compound  space group  functional  volume [Å³ per atom]  observed
RbLa4As2Te3  R-3m  r2SCAN meta-GGA  34.8  -
chalcostibite CuSbS2  -  rev-vdW-DF2  20.8  volume = 20.69 Å³/atom (diffraction)
Ni5Cu10BN  P3m1  r2SCAN meta-GGA  10.6  -
MgIn10Se10S6  R3m  r2SCAN meta-GGA  25.9  -
scheelite-type CaWO4  -  r2SCAN meta-GGA  13.0  volume = 13.03 Å³/atom (diffraction)
Zr3O3N2  Cmcm  r²SCANh  14.2  -
Ta2W2O11  R-3m  r²SCAN+D4  15.5  -
FeSiP6  C2/m  r2SCAN meta-GGA  15.3  -
LuGaZrSn4O13  C2/m  HSE06 hybrid DFT  12.8  -
Ni9O14  P-1  r²SCAN+U  10.2  -
Sc23TaSe24S24  P1  r2SCAN meta-GGA  21.2  -
NiZn2  P63/mmc  r2SCAN meta-GGA  12.4  -
Li2Pd2Se  Pn-3m  r2SCAN meta-GGA  17.9  -
Co3Ir4Al  P4/mmm  r2SCAN meta-GGA  12.9  -
CsCuHfSe3  Cmcm  HSE06 hybrid DFT  26.9  -
UTi7N8  Fm-3m  r2SCAN meta-GGA  10.1  -
La2FeAlO6  R-3  r²SCAN+U  11.6  -
ScPt4Al  Cmcm  r2SCAN meta-GGA  15.5  -
Hf2RuSb2  P-4m2  r2SCAN meta-GGA  22.8  -
NaHS4  P-1  r²SCAN+rVV10  20.7  -
K4Ba4Bi4HfSn3O24  I4mm  r2SCAN meta-GGA  14.4  -
Co3GaSn2  P6/mmm  r2SCAN meta-GGA  16.3  -
Ba2SnTe4  P21  r²SCAN+rVV10  39.9  -
Ag6Mn5PoF36  P1  r²SCAN+U  13.2  -
CsAlWSi2N5  P3m1  r²SCAN+rVV10  20.7  -
SrAl2Te4  P4/nbm  r²SCAN+rVV10  33.1  -
Cs2Ir5O10  P-1  r2SCAN meta-GGA  17.2  -
MgCdTe2  I-42d  r²SCAN+rVV10  34.0  -
AlSnF7  Imma  r2SCAN meta-GGA  14.2  -
Pd3Ge2  Pnma  r2SCAN meta-GGA  15.8  -
Ge2P2S6  R-3  r²SCAN+rVV10  22.1  -
RaHfO3  Pm-3m  r2SCAN meta-GGA  15.0  -